Calculated properties

Formula; Symmetry; Case; measured; Functional; Remark; Result
TiNbSe; P4/nmm; -; -; r²SCAN+SOC; -; density of electronic states g(E) within roughly 0.4 eV on either side of the Fermi level 0.613 states/eV per atom
Mg2BaSb2; P-3m1; -; -; HSE06; -; computed smallest valence-to-conduction band gap at the same k-point 2.100 eV
PdTa2Sb3; P-4m2; cell parameters taken from Zr2PdSb3; -; PBEsol; -; lowest zone-center optical phonon frequency (negative if imaginary) 67.81 cm^-1
Cs2VMnF6; Fm-3m; -; -; HLE16; -; largest atomic spin magnetic moment 4.742 Bohr magnetons
HgMg2S2Te; P3m1; -; -; PET-MAD-S 1.6 (machine-learned potential); without LO-TO splitting; ω_max(Γ) 377 cm^-1
Al2InPAs2; P3m1; +1% axial strain in the [0001] direction; -; GFN1-xTB (tight binding); -; "total energy per atom referenced to zero strain 0.587 meV per atom; uniaxial tensile stress (negative in compression) 0.844 GPa"
Zn3Hg4CdSe8; R3m; -; -; HSE06; -; "computed smallest valence-to-conduction band gap at the same k-point 0.555 eV; directionally averaged hole effective mass (harmonic mean) 0.238 m₀"
PdCd; Pmma; on the lattice of PdAg; -; vdW-DF3-opt1; -; density of electronic states g(E) within roughly 0.4 eV on either side of the Fermi level 0.285 states/eV per atom
NbSb4; C2/c; -; -; r2SCAN; -; density of electronic states g(E) within roughly 0.2 eV on either side of the Fermi level 0.473 states/eV per atom
MoW2B2; P4/mbm; -; -; PBEsol; -; "elastic stiffness coefficient c33 558.0 GPa; elastic stiffness coefficient c44 225.0 GPa; Poisson's ratio νH in the Hill approximation 0.261; longitudinal sound velocity vl (polycrystalline) 6.486 km/s; aggregate shear-wave velocity VS 3.689 km/s; θD from the mean sound velocity 544.3 K"
K3ClBr2; P-3m1; -; -; r2SCAN; without LO-TO splitting; ω_max(Γ) 169 cm^-1
Ti4CuC2Sb; P-6m2; -; -; HSE06; -; computed energy band gap 0.00 eV
Mg6GeO8; Fm-3m; -; -; PET-OMat-S (machine-learned potential); -; bulk modulus K 135 GPa
In2S3; Imm2; +2% uniaxial strain along [100]; unstrained In2S3 (I41/amd): band gap 2.1 eV; HSE12; -; computed energy band gap 2.21 eV
In2TeS; Pmn21; +2% uniaxial strain along [001]; -; r2SCAN; -; "longest S bond length in the first coordination shell 2.611 Å; mean strain normal to the load axis -1.274 %"
rhombohedral KNbO3; R3m; -2% biaxial strain in the (11-20) plane; unstrained KNbO3 (R3m): highest zone-centre phonon 600 cm⁻¹ (A1(TO) frequency); PBEsol; without LO-TO splitting; ω_max(Γ) 562 cm^-1
Cd3Zn2S4Se; R3m; -; -; r2SCAN; -; mean atomic volume 23.6 Å³/atom
Al2ZrZn3Ir6; Immm; ε_biax = -1.5% in the (100) plane; -; HSE06; -; mean atomic volume 13.9 Å³/atom
InNiAu; F-43m; -; -; BEEF-vdW; -; "density of electronic states g(E) within roughly 0.2 eV on either side of the Fermi level 0.715 states/eV per atom; avg. Fermi velocity vF 5.907 10⁵ m/s; elastic stiffness coefficient c11 68.26 GPa; elastic stiffness coefficient c12 86.66 GPa; elastic stiffness coefficient c44 -18.60 GPa"
W5Ta; Cmmm; -; -; HSE06; -; bulk modulus K 309 GPa
TiRaO3; Pm-3m; cell parameters taken from RaHfO3; -; r²SCAN+D3(BJ)-ATM; -; "lowest zone-center optical phonon frequency (negative if imaginary) -425.0 cm^-1; average ε∞ 6.487; long-wavelength index of refraction (isotropic average) 2.547; linear birefringence (e-ray index minus o-ray index) 0.000"
La2Rb2SSe3; P3m1; -; -; PBEsol; -; bulk modulus K 36 GPa
Ti2V3C4; C2/m; -; -; PBEsol; -; "density of electronic states g(E) within roughly 0.2 eV on either side of the Fermi level 0.417 states/eV per atom; Hill shear modulus 162.1 GPa; Young's modulus E in the Hill approximation 397.3 GPa; Poisson's ratio νH in the Hill approximation 0.226; longitudinal sound velocity vl (polycrystalline) 9.160 km/s; aggregate shear-wave velocity VS 5.454 km/s"
titanium dioxide(B); C2/m; -; TiO2 (P42/mnm): volume 10.40 Å³/atom (diffraction); Buckingham (force field); -; mean atomic volume 11.9 Å³/atom